Calculated properties

r²SCAN run on Li10Cu2BN5 [R-3m] finished: mean atomic volume = 10 Å³ per atom
r²SCAN run on Li5PdSb2 [No. 224] finished: mean atomic volume = 17 Å³ per atom
r²SCAN run on Na2SiSe3 [No. 12] finished: mean atomic volume = 28 Å³ per atom
r2SCAN+rVV10 run on HfSnS3 [No. 62] finished: mean atomic volume = 24 Å³ per atom; vs experiment: volume = 23.42 Å³/atom (diffraction)
r2SCAN+U+rVV10 run on double perovskite Ba2MnMoO6 [No. 225] finished: mean atomic volume = 14 Å³ per atom; vs experiment: volume = 13.69 Å³/atom (diffraction)
vdW-DF3-opt2 run on BiCdO2Br [No. 11] finished: mean atomic volume = 20 Å³ per atom
r2SCAN+U run on yttrium chromate(VI) [No. 155] finished: mean atomic volume = 20 Å³ per atom
r²SCAN run on calcite calcium carbonate [No. 167] finished: mean atomic volume = 12 Å³ per atom; vs experiment: volume = 12.22 Å³/atom (diffraction)
r2SCAN+rVV10 run on RbPd2AuS4 [Cmmm] finished: mean atomic volume = 27 Å³ per atom
PBE run on ZrTa6Se2S [No. 129] finished: mean atomic volume = 20 Å³ per atom
r²SCAN run on Gd2B3 [No. 63] finished: mean atomic volume = 15 Å³ per atom
r²SCAN run on Pd2As [No. 36] finished: mean atomic volume = 16 Å³ per atom; vs experiment: volume = 14.98 Å³/atom (diffraction)
r²SCAN run on AcIr4B4 [P42/n] finished: mean atomic volume = 13 Å³ per atom
r2SCAN+U run on CsCoO2 [No. 216] finished: mean atomic volume = 19 Å³ per atom
r²SCAN run on NiMn2Cr2Se6 [No. 146] finished: mean atomic volume = 19 Å³ per atom
r2SCAN+rVV10 run on Cs2Te [Pnma] finished: mean atomic volume = 49 Å³ per atom